We ran PET-OMAD-S (machine-learned potential) on A15 triniobium tin (Pm-3n, No. 223) (+1% biaxial strain in the (001) plane) and found that its strain energy Es is 2.838 meV per atom and its average in-plane stress (tensile positive) is 2.453 GPa. When zinc-blende GaAs (F-43m) (at 6 GPa) is calculated with GGA-PBEsol, the hole effective mass (harmonic mean over directions) is 0.120 m_e, the Hill-averaged shear modulus GH is 45.25 GPa, the VRH-averaged elastic modulus E is 117.3 GPa, the c11 is 136.0 GPa and the c12 is 75.79 GPa. As measured, GaAs (F-43m) at ambient pressure has a hole mass of 0.51 m_e (density-of-states), a shear modulus of 46.6 GPa and a Young's modulus of 119 GPa (single crystal). As measured, GaAs (zincblende, F-43m) at ambient pressure has a C12 of 53.8 GPa (300 K, recommended value). As measured, GaAs (β-ZnS type, F-43m) at ambient pressure has a C11 of 118.77 GPa (single crystal, 298 K). When cubic lithium bismuthide (Fm-3m, No. 225) is calculated with GGA-PBEsol, the bulk modulus B is 30 GPa. We ran rSCAN on tetragonal InScN2 (P-4m2, No. 115) (-0.5% biaxial strain in the (001) plane) and found that its average electron effective mass is 0.28 m_e. When cubic magnesium silicide is calculated with GGA-PBEsol, the unit-cell parameter a is 6.324 Å, the ρ_calc is 2.015 g/cm^3, the mean distance to the closest neighbouring atom is 2.738 Å and the mean Si–neighbor distance (8 nearest neighbors) is 2.738 Å. Measurements on it find a = 6.351 Å (β, cubic, precipitate phase in Al-Mg-Si alloys) and a density of 1.95 g/cm³ (fluorite, calculated from lattice constant). We ran GGA-PBEsol on tetragonal ZnSr2N2 (I4/mmm, No. 139) (+1.5% biaxial strain in the (001) plane) and found that its atomic volume is 19 Å3/atom. As measured, unstrained ZnSr2N2 (I4/mmm) has a volume of 19.24 Å³/atom (diffraction). When Ti2CGa MAX phase (P63/mmc, No. 194) is calculated with GGA-PBEsol, the ρ_calc is 5.521 g/cm^3, the mean distance to the closest neighbouring atom is 2.271 Å, the unit-cell parameter a is 3.045 Å, the unit-cell edge length c is 13.29 Å and the average of the 12 shortest interatomic distances from the Ga site is 2.927 Å. Experimentally, it has a = 3.07, c = 13.52 Å (MAX phase). When tetragonal CuRhRuTa (P4mm, No. 99) is calculated with r²SCAN, the ρ_calc is 13.13 g/cm^3, the mean distance to the closest neighbouring atom is 2.624 Å, the unit-cell parameter a is 3.154 Å, the unit-cell edge length c is 5.701 Å and the average of the 8 shortest interatomic distances from the Cu site is 2.612 Å. We ran r²SCAN on zinc-blende BP (F-43m) (+1.2% biaxial strain in the (001) plane) and found that its hole effective mass (harmonic mean over directions) is 0.246 m_e. We ran GGA-PBEsol on L12 Cu3Pd and found that its DOS within ~0.2 eV of EF is 0.381 states/eV per atom, its polarization-averaged intraband plasma energy is 7.005 eV and its direction-averaged ρλ is 8.011 10⁻¹⁶ Ω m². When trigonal Ni2Pt3 (P-3m1, No. 164) (on the lattice of Al3Ni2) is calculated with GGA-PBEsol, the DOS within ~0.2 eV of EF is 1.700 states/eV per atom. We ran GGA-PBE on α-lithium oxide and found that its VRH Poisson's ratio is 0.168, its speed of sound (longitudinal, polycrystalline) is 9.214 km/s, its transverse acoustic velocity vT in polycrystalline form is 5.822 km/s and its Debye temperature from elastic wave velocities is 944.0 K. When B19 MoIr (Pmma) is calculated with GGA-PBEsol, the ρ_calc is 16.46 g/cm^3, the mean distance to the closest neighbouring atom is 2.703 Å, the unit-cell parameter a is 4.412 Å, the unit-cell edge length b is 2.747 Å, the unit-cell edge length c is 4.799 Å and the average of the 12 shortest interatomic distances from the Mo site is 2.738 Å. Measurements on it find a = 4.429, b = 2.752, c = 4.804 Å (polycrystal, X-ray powder diffraction, on the paper's own axes). When chalcopyrite lithium aluminum telluride is calculated with PET-OMAD-S (machine-learned potential), the ΔEf is -0.7 eV per atom. We ran GGA-PBE on B2 TiRu and found that its DOS within ~0.2 eV of EF is 0.255 states/eV per atom and its average electron speed at the Fermi level is 7.034 10⁵ m/s. We ran r²SCAN on CsCl-type LiAg (Pm-3m) (+2% biaxial strain in the (110) plane, other dimensions held) and found that its DOS within ~0.2 eV of EF is 0.276 states/eV per atom, its average electron speed at the Fermi level is 10.74 10⁵ m/s, its polarization-averaged intraband plasma energy is 7.537 eV, its direction-averaged ρλ is 10.14 10⁻¹⁶ Ω m², its strain energy Es is 3.629 meV per atom and its average in-plane stress (tensile positive) is 1.793 GPa. When trigonal WZrC (P3m1, No. 156) (on the lattice of TiWC) is calculated with GGA-PBEsol, the DOS within ~0.2 eV of EF is 0.663 states/eV per atom, the average electron speed at the Fermi level is 2.717 10⁵ m/s, the polarization-averaged intraband plasma energy is 3.769 eV, the Drude ħω_p (ab-plane component) is 3.935 eV, the free-carrier plasma energy in the c direction is 3.414 eV and the direction-averaged ρλ is 10.91 10⁻¹⁶ Ω m². We ran GGA-PBE on tetragonal Ge2Si (I41/amd, No. 141) (+3% biaxial strain in the (001) plane) and found that its computed E_gap is 0.2 eV. When cubic rubidium hexafluorogermanate is calculated with GGA-PBEsol (remark: without LO-TO splitting), the top zone-centre optical mode is 576 cm⁻¹. When half-Heusler hafnium nickel tin (+2.4% biaxial strain in the (001) plane) is calculated with GW (G₀W₀@PBE), the computed lowest direct bandgap is 1.746 eV. When rock-salt lanthanum antimonide is calculated with GGA-PBEsol, the Hill-averaged shear modulus GH is 30.93 GPa, the VRH-averaged elastic modulus E is 78.64 GPa, the c11 is 143.6 GPa, the c12 is 14.14 GPa, the c44 is 17.92 GPa and the highest phonon frequency at q = 0 for the cell used in the calculation is 138.1 cm⁻¹. When zinc telluride (-1.5% biaxial strain in the (110) plane) is calculated with rSCAN, the hole effective mass (harmonic mean over directions) is 0.230 m_e, the strain energy Es is 4.603 meV per atom and the average in-plane stress (tensile positive) is -1.560 GPa. Experimentally, unstrained ZnTe (zincblende, F-43m) has a hole mass of 0.6 m_e. When ZrNbC (R3m) is calculated with PET-MAD-S 1.6 (machine-learned potential) (remark: without LO-TO splitting), the top zone-centre optical mode is 580 cm⁻¹. We ran BLYP on AlB2-type hafnium diboride (P6/mmm, No. 191) and found that its DOS within ~0.2 eV of EF is 0.104 states/eV per atom. When rock-salt yttrium antimonide is calculated with PET-OMAD-S (machine-learned potential), the atomic volume is 29 Å3/atom. As measured, it has a volume of 29.28 Å³/atom (diffraction). We ran GGA-PBEsol on fluorite-type tin dioxide and found that its ρ_calc is 7.613 g/cm^3, its mean distance to the closest neighbouring atom is 2.202 Å, its unit-cell parameter a is 5.085 Å and its shortest Sn–X distance (X any atom) is 2.202 Å. As measured, SnO2 (P42/mnm) has a density of 6.99 g/cm³. We ran HSE06+D3(BJ) on aluminum nitride (at 3 GPa) and found that its computed lowest direct bandgap is 5.675 eV. Experimentally, AlN (2H, P63mc) at ambient pressure has a band gap of 6.2 eV (300 K). We ran r²SCAN on cubic Ge5C3 (P-43m, No. 215) (remark: doubtful: it includes the strain energy of another functional's geometry) and found that its alloy formation energy referenced to the Fd-3m phases of germanium and carbon is 574.5 meV per atom. We ran GGA-PBEsol on CdO (Fm-3m) (at 4 GPa) and found that its bulk modulus B is 166 GPa. Experimentally, CdO (Fm-3m) has a bulk modulus of 150 GPa (powder, high-pressure X-ray diffraction). We ran PET-OMAD-S (machine-learned potential) on tetragonal ZrHfN2 (P4/mmm, No. 123) and found that its atomic volume is 12 Å3/atom. We ran GGA-PBE on tetragonal AgYSb2 (P4/nmm, No. 129) and found that its atomic volume is 25 Å3/atom. We ran DFT-LDA on ε-ZrH2 (I4/mmm) and found that its DOS within ~0.2 eV of EF is 0.192 states/eV per atom, its average electron speed at the Fermi level is 4.530 10⁵ m/s, its Hill-averaged shear modulus GH is 35.68 GPa, its VRH-averaged elastic modulus E is 99.03 GPa, its c11 is 252.6 GPa and its c12 is 102.9 GPa.